Simulation summary

PBEsol run on zinc (Zn) [P6/mmm, No. 191] finished: V/N = 14.6 A^3/atom [experimental value: Zn (P63/mmc): volume 15.21 Å³/atom (diffraction)]
r2SCAN+D4 run on AuIn2 [Fm-3m] finished: V/N = 23.3 A^3/atom [experimental value: volume 22.91 Å³/atom (diffraction)]
PBE run on MgZn3O4 [Pmm2], at 10 GPa finished: V/N = 11.6 A^3/atom
GFN1-xTB (tight binding) run on fluorite-type nickel disilicide, at 1.5 GPa finished: V/N = 14.7 A^3/atom [experimental value: NiSi2 (Fm-3m) at ambient pressure: volume 13.17 Å³/atom (diffraction)]
PET-OMat-S+D3(BJ) (machine-learned potential) run on zinc-blende InP [F-43m], +0.8% uniaxial strain along [001] finished: V/N = 25.6 A^3/atom [experimental value: unstrained InP (F-43m): volume 25.41 Å³/atom (diffraction)]
PBEsol run on Pt2Ni2GeSi3 [Pm, No. 6], +0.8% biaxial strain in the (001) plane finished: V/N = 13.8 A^3/atom
MEAM (force field) run on PdNi3 [Fm-3m], at 3 GPa finished: V/N = 11.9 A^3/atom
PET-OMat-S (machine-learned potential) run on LiPt2 [Fd-3m, No. 227] finished: V/N = 17.1 A^3/atom [experimental value: volume 18.29 Å³/atom (diffraction)]